AlOI (Pca21, no. 29) | PBE | density ρ 3.76 g/cm3 | formation energy ΔEcp relative to the most competing phases 58 meV/atom | atomisation energy per atom 4.52 eV atom⁻¹
NpTh3O8 (R-3m, no. 166) | r2SCAN | calculated Eg^dir 1.14 eV
MnCa4Te5 (R-3m, no. 166) | r2SCAN | mean atomic volume 30.9 Å³/atom
TcNiZnO4 (Imm2, no. 44) | r2SCAN+U | net magnetization 0.00 μB per atom
Ti3Sn (Pm-3n), no spin | r2SCAN | mean atomic volume 17.9 Å³/atom
AgMgSb (F-43m, no. 216) | PBE | calculated VBM–CBM gap 0.12 eV; vs experimental value: AgMgSb (I-4c2): band gap = 0.16 eV (estimate from experiment)
CoSc2Si2 (C2/m, no. 12) | PBE | mean atomic volume 16.1 Å³/atom
AlPO4 (I-4) | AFQMC on cohesion (against r2SCAN) | cohesive energy correction ΔE_coh from AFQMC -0.01 eV atom⁻¹